Computed values

compound	space group	system	functional	remark	volume [Å³/atom]	lab value
vanadium germanide VGe2	I4/mmm	-	PBEsol	-	14	-
Zr6PtIn intermetallic	Pm-3	-	LDA	-	20	-
rhombohedral KNbO3	R3m	-	AM05	-	13	KNbO3 (P4mm): volume = 12.98 Å³/atom (diffraction)
Pt2Si	I4/mmm	-	HISS	-	15	volume = 15.49 Å³/atom (diffraction)
magnesium mercury zinc telluride MgHg2Zn3Te6	P3m1	-	LDA	-	30	-
Cs2PtF4Cl2	I4/mmm	+2% uniaxial strain along [001]	PET-MAD-S 1.6+D3(BJ) (machine-learned potential)	-	22	-
RbMg4P2As	P4/mmm	-	LDA	-	24	-
manganese tin nitride MnSnN2	I-42d	-	PBEsol	not the ground state	14	-
Al2PAs	Pmc2_1	-	PET-OMAD-S (machine-learned potential)	-	22	-
ScAl4Sb3P2	P1	-	PET-OMat-S (machine-learned potential)	-	27	-
HfTiPd2W2	Imm2	-	PET-OMat-S (machine-learned potential)	-	17	-
Ta3NbMo2	P4/mmm	-	HISS+SOC	-	17	-
ZnInGaSe2STe	P1	-	HISS	-	27	-
rock-salt NaF	Fm-3m	+1.5% biaxial strain in the (111) plane	LDA	-	12	unstrained NaF (Fm-3m): volume = 12.44 Å³/atom (303 K, diffraction)
magnesium oxide MgO	P4_2/mnm	-	PBEsol	-	12	MgO (Fm-3m): volume = 9.34 Å³/atom (diffraction)
Ga2BiSbO8	Immm	-	r²SCAN	-	11	-
Ca2RuZn3	R-3m	-	PET-MAD-S 1.6 (machine-learned potential)	-	18	-
MgHfAg4 intermetallic	Cmmm	under 1.5 GPa	r²SCAN	-	18	-
lanthanum platinum arsenide LaPtAs	I4_1md	(110) plane strained biaxially by +3%	SevenNet-0 (machine-learned potential)	-	23	-
tin zinc oxide SnZnO2	P6_3mc	-	rVV10	-	16	-
YZrLi2	Fm-3m	-	TM	-	22	-
VMoSi3Ge	Cm	-	LDA	-	13	-
ZrPd intermetallic	Cmcm	-	vdW-DF2	-	21	-
Mg4Bi2AsPO12	Amm2	under 3 GPa	r²SCAN	-	12	-
LaHf2NbO8	I-4	-	HSE06	-	12	-
YScIn2N4	P2/m	+1.2% biaxial strain in the (001) plane	PBEsol	-	13	-
TaIr2Cu	I4/mmm	-1.6% biaxial strain in the (001) plane	r2SCAN+SOC	-	14	-
cesium gold fluoride CsAuF6	R-3	(10-10) plane strained biaxially by -1%	r²SCAN	-	18	-
ZnLaPtAu intermetallic	R3m	-	BEEF-vdW	-	22	-
lanthanum silver molybdenum oxide LaAgMo2O8	I-4	-	PET-OMAD-S (machine-learned potential)	-	14	-
Tl4ICl3	Cm	-	rVV10	-	33	-
SiCl4	I-43m	-	PBEsol+D3(BJ)	-	31	-